Crystal; Space group; Method; Remark; Result; expt.
anti-CdCl2-type cesium monoxide; -; DD-r2SCANH with spin-orbit coupling; -; lowest direct band-to-band transition energy minus band gap in DD-r2SCANH 0.60 eV; -
cobalt monosilicide; Pnma, No. 62; r²SCAN; -; computed direct band gap 0.21 eV; -
B8 I6 S3 Se12; P6̄c2, No. 188; HSE; -; computed direct band gap 1.90 eV; -
Ca2 Ni1 O6 Sb1; P1̄, No. 2; r2SCAN+U; the magnetic order is undecided; total magnetic moment per atom 0.1 Bohr magnetons per atom; -
Mg3SnTaN5; C2/m; r²SCAN; -; volume per atom 11 Å3/atom; -
NaAsTe2; Cc; r2SCANh; -; E_form -0.5 eV atom⁻¹; -
Ag2 Br4 Pt1; Cmce, No. 64; r2SCAN+rVV10; -; "mass per unit volume 6.63 g/cm³; signed distance to the hull of all other phases (positive above) 33 meV atom⁻¹; cohesive energy of the solid 2.97 eV atom⁻¹"; -
La5 Rh3 Y2; I2₁3, No. 199; r²SCAN; -; "max. atomic moment 0.09 Bohr magnetons; spontaneous magnetization 0.06 T; abs(P(E_F)) 10 %; energetic preference for ferromagnetism over the lowest-lying alternative ordering 5 meV per magnetic atom"; -
Lu2 Se4 Sr1; Pnma, No. 62; HSE; -; computed energy band gap 2.2 eV; -
FeTiO3(OH); Pc; r2SCAN+U; -; "max. atomic moment 3.98 Bohr magnetons; spontaneous magnetization 0.00 T; energetic preference for ferromagnetism over the lowest-lying alternative ordering -11 meV per magnetic atom"; -
Be12 C3 N4; R3, No. 146; r²SCAN; -; volume per atom 7 Å3/atom; -
As4 Cu1 Mn4 Ni3; P4̄3m, No. 215; r²SCAN; -; total magnetic moment per atom 1.4 Bohr magnetons per atom; -
CsSi2BO6; Pm; HSE; -; computed energy band gap 6.3 eV; -
Sc2VH6; Immm; r²SCAN; -; E_form -0.6 eV atom⁻¹; -
Cu1 Nb1 O3; C2/m, No. 12; a Pourbaix diagram (r2SCAN, with tabulated energies of ions and oxides); -; "maximum fraction of atoms other than O and H dissolved or released as gas at pH 1 between −0.7 and 0.7 V 50 %; Pilling–Bedworth ratio for the O-containing solids formed at the material's least stable point from −0.7 to 0.7 V at pH 1 0.0; maximum aqueous decomposition free energy ΔG_pbx between −0.7 and 0.7 V at pH 1 0.53 eV atom⁻¹"; -
Bi1 O6 Ru1 Sr2; C2/m, No. 12; r²SCAN; -; "max. atomic moment 1.60 Bohr magnetons; spontaneous magnetization 0.00 T; energetic preference for ferromagnetism over the lowest-lying alternative ordering -35 meV per magnetic atom"; -
La1 Li1 Pt1 Sn1; F4̄3m, No. 216; GGA-PBE; -; computed energy band gap 0.6 eV; -
Cd2 Cu1 Sc1 Te4; R3m, No. 160; r²SCAN; -; E_form -0.7 eV atom⁻¹; -
Ca3 H2 Si1; Cmcm, No. 63; HSE; -; computed direct band gap 0.80 eV; -
Al1 Ce2 Ge2; P4/mbm, No. 127; r²SCAN; -; "max. atomic moment 0.89 Bohr magnetons; spontaneous magnetization 0.00 T; abs(P(E_F)) 0.0 %; energetic preference for ferromagnetism over the lowest-lying alternative ordering -10 meV per magnetic atom"; -
TaO2Cl; Cmcm; r2SCAN+rVV10; -; "mass per unit volume 5.75 g/cm³; signed distance to the hull of all other phases (positive above) 22 meV atom⁻¹; cohesive energy of the solid 6.51 eV atom⁻¹"; -
Al1 Cu2 Ga1 Se4; I4̄2m, No. 121; r2SCAN+rVV10; -; E_form -0.6 eV atom⁻¹; -
Cu4 Se4 Ti1; R3m, No. 160; GGA-PBE; -; volume per atom 21 Å3/atom; -
Ag1 Cs2 S4 Ta1; Fddd, No. 70; HSEsol; -; "computed direct band gap 3.35 eV; computed E_g^SOC 3.14 eV; mass per unit volume 4.50 g/cm³; signed distance to the hull of all other phases (positive above) 17 meV atom⁻¹"; -
Co1 Ga1 Pt2; I4/mmm, No. 139; r²SCAN; -; compression modulus 213 GPa; -
germanium(IV) sulfide; Pmc2₁, No. 26; GGA-PBE; -; E_form -0.3 eV atom⁻¹; GeS2 (P21/c): formation enthalpy = -125 kJ/mol (at 298 K, by fluorine bomb calorimetry)
potassium hypochromate; Pnma, No. 62; r2SCAN+U; -; volume per atom 17 Å3/atom; -
KNpIrH6; P4/nmm; r²SCAN; -; volume per atom 12 Å3/atom; -
Bi1 F4 K1; I4₁/amd, No. 141; DD-r2SCANH with spin-orbit coupling; -; computed energy band gap 7.2 eV; -
C2 N2 Ni1; C2/m, No. 12; HSE; -; computed direct band gap 3.40 eV; C2 N2 Ni1 (I41/amd): band gap = 2.0 eV (powder, diffuse reflectance edge)
Co1 Mn2 O6; P4₂/mnm, No. 136; r²SCAN; -; E_form -1.7 eV atom⁻¹; -
kyawthuite (BiSbO4); C2/c; the Bethe-Salpeter equation (on r2SCAN's bands); -; "BSE binding energy of the lowest singlet exciton 0.416 eV; singlet–triplet energy gap ΔE_ST 127.8 meV"; -